Computed values

Calculations on tetragonal MgY2Ge2 (P4/mbm) with PBEsol yield an atomic volume of 21.7 Å^3/atom.

Calculations on orthorhombic KScTi2O6 (Amm2) with PBE yield an atomic volume of 12.3 Å^3/atom.

Calculations on tetragonal MnFeCo3Ni3 (P4mm) (biaxial ε∥ = +1.5%, (001) plane) with SevenNet-l3i5 (machine-learned potential) yield a total energy per atom referenced to zero strain of 2.274 meV per atom and a ⟨σ∥⟩ (tension positive) of 2.049 GPa.

With PBEsol, we obtain for N-phase NaNbO3 a lowest zone-centre optic mode frequency (negative when imaginary) of 82.42 cm^-1, an ε∞ (isotropic average) of 5.421, a mean long-wavelength refractive index of 2.328 and a linear birefringence (e-ray index minus o-ray index) of -0.066.

With rigid-ion Morse (force field), we obtain for rhombohedral LiAlSn2O6 (R3) a G_VRH of 72.71 GPa, a polycrystalline Young's modulus (Hill) of 190.9 GPa, a single-crystal elastic constant C11 of 315.1 GPa, a single-crystal elastic constant C12 of 118.6 GPa, a single-crystal elastic constant C13 of 94.95 GPa and a single-crystal elastic constant C33 of 287.0 GPa.

With PBE, we obtain for BaCaHf2O6 (Pmm2) a calculated Eg of 3.75 eV.

As measured, NdAlO3 (R-3c) has a volume of 10.69 Å³/atom (diffraction). Calculations on cubic perovskite NdAlO3 (Pm-3m) with rigid-ion Morse (force field) yield an atomic volume of 11.0 Å^3/atom.

Calculations on trigonal CrTiNbN3 (P3m1) with PBEsol yield a N(E) within ~0.2 eV of EF of 0.404 states/eV per atom, a spin polarization near EF of -6.92 % and a largest local magnetic moment (spin contribution) of 2.222 μB.

With SevenNet-0 (machine-learned potential), we obtain for rhombohedral Mg2SnGeO6 (R3) a G_VRH of 71.61 GPa, a polycrystalline Young's modulus (Hill) of 185.2 GPa, a single-crystal elastic constant C11 of 285.5 GPa, a single-crystal elastic constant C12 of 125.3 GPa, a single-crystal elastic constant C13 of 80.72 GPa and a single-crystal elastic constant C33 of 220.1 GPa.

With PBE, we obtain for tetragonal ordered Hf0.75Ti0.25O2 (P-4m2) a ρ of 8.914 g/cm^3, a mean nearest-neighbour (NN) spacing of 2.038 Å, a unit-cell edge length a of 3.561 Å, a cell length c of 10.45 Å and an average distance from the Ti site to its 4 nearest neighbors of 1.998 Å.

Experiment gives unstrained BaCl2 (Pnma) a static permittivity of 9.81 (298 K). With PBE, we obtain for cubic BaCl2 (uniaxial strain ε = -0.75% along [001]) a static relative permittivity of 8.3.

With PBE, we obtain for trigonal BaSi2 (biaxial ε∥ = -3%, (0001) plane) a perpendicular strain ε⊥ along the (0001) normal of 2.253 %.

Calculations on ScGaO3 (C2/m) with PBEsol yield an average distance from the Sc site to its 6 nearest neighbors of 2.110 Å.

Calculations on trigonal CdHgSTe (P3m1) (uniaxial strain ε = -0.5% along [0001]) with PBE yield a total energy per atom referenced to zero strain of 0.172 meV per atom and a uniaxial stress (tension positive) of -0.294 GPa.

Calculations on tetragonal Ti2Ru4RhAl3 (P4mm) (biaxial ε∥ = -2.25%, (110) plane) with PBEsol yield a perpendicular strain ε⊥ along the (110) normal of 1.677 %.

With PBEsol, we obtain for paraelectric LiNbO3 (R-3c) (under 4 GPa) an electron effective mass of 0.59 m_e.